Calculated properties

1. Ag11CuSn4 (Pmm2): DFT-LDA (remark: doubtful: the k-mesh, or the interpolation on it, may be too coarse) average DOS within approximately ±0.4 eV of the Fermi level 0.252 states/eV per atom
2. monoclinic NaVO2 (C2/m): WC average DOS within approximately ±0.4 eV of the Fermi level 0.541 states/eV per atom, highest spin moment of any atom 1.230 μ_B [experiment: ordered moment 0.98 μB (powder, for V)]
3. orthorhombic ZrRuP (Pnma), -0.5% [001] uniaxial strain: GGA-PBE average DOS within approximately ±0.4 eV of the Fermi level 0.546 states/eV per atom
4. trigonal NbSeS (P-3m1): revTPSS average DOS within approximately ±0.4 eV of the Fermi level 0.712 states/eV per atom
5. PbTiCSn (P3m1), at 8 GPa: vdW-DF-cx average DOS within approximately ±0.4 eV of the Fermi level 0.556 states/eV per atom
6. hexagonal Zr4Al3C6 (P63/mmc), +1.5% [0001] uniaxial strain: DFT-LDA average DOS within approximately ±0.4 eV of the Fermi level 0.099 states/eV per atom
7. rhombohedral ordered Ta0.5Nb0.5Co2 (R-3m), FM state: BLYP average DOS within approximately ±0.4 eV of the Fermi level 1.470 states/eV per atom, highest spin moment of any atom 0.000 μ_B
8. HfZr2NbO8 (P-4m2), -3% biaxial strain in the (110) plane: GGA-PBEsol (remark: doubtful) average DOS within approximately ±0.4 eV of the Fermi level 0.247 states/eV per atom
9. monoclinic Pt3IrSi4 (Cm), -1.5% [001] uniaxial strain: vdW-DF2 average DOS within approximately ±0.4 eV of the Fermi level 0.228 states/eV per atom
10. hexagonal NbW2MoSe8 (P-6m2), under biaxial strain of -1.5% in the (0001) plane: GGA-PBE average DOS within approximately ±0.4 eV of the Fermi level 0.227 states/eV per atom
11. Mo2CrN3 (Cmc21), +2.4% biaxial strain in the (001) plane: AM05 average DOS within approximately ±0.4 eV of the Fermi level 0.652 states/eV per atom
12. monoclinic ordered In0.5Al0.5Sb (Cm), +1% [010] uniaxial strain: DFT-LDA average DOS within approximately ±0.4 eV of the Fermi level 0.527 states/eV per atom
13. trigonal Nb2CN (P3m1): r2SCAN meta-GGA average DOS within approximately ±0.4 eV of the Fermi level 0.378 states/eV per atom
14. monoclinic Zr3CN2 (C2/m), C2/m ordering, 44% unlike pairs: r2SCAN meta-GGA average DOS within approximately ±0.4 eV of the Fermi level 0.272 states/eV per atom
15. orthorhombic RuRhCo2Al4 (Pmm2), +1% [001] uniaxial strain: GGA-PBEsol average DOS within approximately ±0.4 eV of the Fermi level 0.403 states/eV per atom, total energy per atom referenced to zero strain 1.113 meV/atom, σ (uniaxial, tension positive) 3.111 GPa
16. cubic CuCr2O4 (Fd-3m): r2SCAN meta-GGA (remark: doubtful) average DOS within approximately ±0.4 eV of the Fermi level 0.470 states/eV per atom, electron spin polarization in an energy window around EF 99.79 %
17. Pt2Ni2GeSi (Cm), on the lattice of Pt2Pd2GeSi: GGA-PBEsol average DOS within approximately ±0.4 eV of the Fermi level 0.463 states/eV per atom
18. monoclinic ordered W0.75Mo0.25Si2 (P2/m): optB88-vdW average DOS within approximately ±0.4 eV of the Fermi level 0.130 states/eV per atom
19. orthorhombic W2MoReS8 (Pmm2), -0.75% [100] uniaxial strain: r2SCAN meta-GGA average DOS within approximately ±0.4 eV of the Fermi level 0.215 states/eV per atom
20. hexagonal ordered Ta0.5Nb0.5N (P-6): GGA-PBEsol average DOS within approximately ±0.4 eV of the Fermi level 0.132 states/eV per atom
21. cubic Fe (Fm-3m), AFM, alternating (001) planes: r2SCAN+rVV10 average DOS within approximately ±0.4 eV of the Fermi level 1.045 states/eV per atom, total energy with respect to the ferromagnetically initialised solution 220.2 meV per Fe atom
22. hexagonal ScBN2 (P-62m): rev-vdW-DF2 (remark: doubtful) average DOS within approximately ±0.4 eV of the Fermi level 0.099 states/eV per atom
23. orthorhombic La2TiAl3O9 (Cmmm): GGA-PBE average DOS within approximately ±0.4 eV of the Fermi level 0.167 states/eV per atom, electron spin polarization in an energy window around EF 99.79 %, highest spin moment of any atom 0.966 μ_B
24. hexagonal Zr5Sn3 (P63/mcm): MS2 average DOS within approximately ±0.4 eV of the Fermi level 0.580 states/eV per atom